Within r2SCAN+rVV10, a sheet of Ge2SbBiSe5 (two layers, parallel, Se over Sb) (remark: doubtful) is found to have a conduction band minimum below the vacuum level of 4.60 eV.
tetragonal SrGa2 (strontium digallide) (space group I4_1/amd) was studied in r2SCAN+rVV10 (remark: doubtful: it includes the strain energy of another functional's geometry), where its ΔEf equals -0.56 eV atom⁻¹.
A 2D sheet of ZrS2 (zirconium disulfide) (double layer, interlayer rotation 180°, S–S eclipsed across the interface) was studied in LDA, where its valence band maximum below the vacuum level equals 6.53 eV.
rhombohedral Cd2SSe2TeZn2 (space group R3m) (1:1 superlattice) was studied in Stillinger-Weber (force field), where its K0 equals 67 GPa.
Within BLYP, hexagonal Br3Ca2Cl3Cs2 (space group P-6m2) (1:1 superlattice) (remark: doubtful) is found to have a harmonic mean of the directional hole effective masses of 1.742 m_0.
Within GGA-PBE, HfVO4 (space group Cmmm) (1 + 1 superlattice) (remark: doubtful: it includes the strain energy of another functional's geometry) is found to have a ΔEf of -2.89 eV atom⁻¹.
hexagonal Ni7Si4 (space group P-6m2) was studied in r2SCAN+rVV10, where its N(E) within ~0.4 eV of EF equals 0.482 states/eV per atom.
Within PW91, a 2D sheet of WS2 (tungsten disulfide) (2L, θ = 180°, S atop W) is found to have a valence band maximum below the vacuum level of 5.32 eV.
When PtGe (Pnma) is measured, the formation enthalpy is -91 kJ/mol, or -0.47 eV per atom (by direct synthesis calorimetry). Within GGA-PBE, orthorhombic platinum monogermanide is found to have a ΔEf of -0.47 eV atom⁻¹.
Within MACE-MPA-0 (machine-learned potential), monoclinic BrCl2IK4 (space group P2/m) (3:3 superlattice) is found to have a ΔEf of -1.90 eV atom⁻¹.
Within PET-OMat-S (machine-learned potential), Co2NiPtCu4 (space group P4mm) (1 + 1 superlattice) is found to have a K0 of 168 GPa.
Within r2SCAN+rVV10, a 2D sheet of SSeW (remark: doubtful) is found to have a valence band maximum below the vacuum level of 5.26 eV.
Within LDA, rhombohedral Al2As2GaInP2 (space group R3m) (1:1 superlattice) is found to have a computed VBM–CBM gap of 0.77 eV.
hexagonal N4Nb2SSeY2 (space group P-6m2) (1:1 superlattice) was studied in GGA-PBEsol, where its density equals 5.920 g/cm³, its nearest-neighbor distance averaged over all atoms equals 2.199 Å, its unit-cell parameter a equals 3.653 Å, its cell parameter along the c axis equals 12.88 Å, its mean S–neighbor distance (6 nearest neighbors) equals 2.775 Å and its mean Se–neighbor distance (6 nearest neighbors) equals 2.929 Å.
In experiments on Ge (Fd-3m), the shear modulus is 56.4 GPa (treated as isotropic solid), the Young's modulus is 132 GPa, the C11 is 128.5 GPa (300 K), the C12 is 48.3 GPa (single crystal, 298 K) and the C44 is 67.7 GPa (diamond, single crystal, 300 K). Within SevenNet-0 (machine-learned potential), Ge (germanium) is found to have a G_VRH of 11.52 GPa, an aggregate Young's modulus Y (VRH) of 31.75 GPa, an elastic tensor component C11 of 61.07 GPa, an elastic tensor component C12 of 34.16 GPa and an elastic tensor component C44 of 10.39 GPa.
A 2D sheet of PbI2 (lead iodide) (180°-twisted bilayer with I directly above non-interfacial I) was studied in SCAN, where its conduction band minimum below the vacuum level equals 3.87 eV.